DFT results

* InSb-IV (Cmcm), uniaxial strain ε = +2.4% along [100]: HSE06 theoretical bandgap 0.0 eV; vs measured: unstrained InSb (F-43m): band gap = 0.16 eV